Calculated properties

Formula; Symmetry; Case; expt.; Functional; Remark; Mean atomic volume [A^3/atom]
ordered Sn₀.₅Ge₀.₅O₂; #31; [100] axis strained uniaxially by +1%; -; PET-OMAD-S (machine-learned potential); -; 11
L11 NiCu; R-3m; -; -; PBEsol; -; 11
Sn₃Si₄Ge₇; #160; R3m configuration, 29% heteroatomic pairs; -; MACE-MPA-0 (machine-learned potential); -; 25
germanium selenide; #63; -; GeSe (Pnma): volume 22.57 Å³/atom (diffraction); rev-vdW-DF2; -; 23
MnNa₃K₆Sb₄; #194; -; -; PBE; -; 35
L12 Pb₃La; #221; -; volume 29.52 Å³/atom (diffraction); r²SCAN; -; 30
Al₂CuRu; #123; -; -; PBEsol; -; 13
Au₂Cl₃; #167; -; -; LDA; -; 21
AlB₆N₇; #42; -; -; GFN1-xTB (tight binding); -; 10
Re3S4Cl; P-1; -3% biaxial strain in the (001) plane; -; PBE+D3(BJ); -; 19
zirconium monotelluride; #187; -; volume 23.68 Å³/atom (diffraction); SevenNet-l3i5 (machine-learned potential); -; 24
Co₄WTi; #216; [110] axis strained uniaxially by -2%; -; MACE-MPA-0 (machine-learned potential); -; 12
Zr₂ScKO₆; #38; 8 GPa; -; PBEsol; -; 13
HfZrSe4; P-3m1; +1.5% biaxial strain in the (0001) plane; -; PBE+D3(BJ); -; 25
Al₂GaN₃; #8; [100] axis strained uniaxially by +3%; -; PBE; -; 11
KAgH2O2; Amm2; at 6 GPa; -; PET-MAD-S 1.6 (machine-learned potential); doubtful: it relaxed to a cell whose proportions differ from the given one's by over 8%; 11
Cd₃CS; #47; -; -; MACE-MPA-0 (machine-learned potential); doubtful: it relaxed to a cell whose proportions differ from the given one's by over 8%; 21
Ti₂ZrBa₃O₉; #99; -; -; SevenNet-l3i5 (machine-learned potential); -; 14
Ga₃InAs₃Sb; #38; -; -; SevenNet-0 (machine-learned potential); -; 27
Ti₄CN₃; #12; [100] axis strained uniaxially by +0.8%; -; LDA; -; 9
NiGd₂Er; #62; -; -; PBE+U; -; 27
HfSnO₄; #65; -; -; LDA; -; 12
MgCdZn2O4; P3m1; -; -; PET-OMAD-S (machine-learned potential); -; 13
1T-lithium vanadium disulfide; -; -; volume 15.19 Å³/atom (diffraction); MACE-MPA-0 (machine-learned potential); not the ground state; 15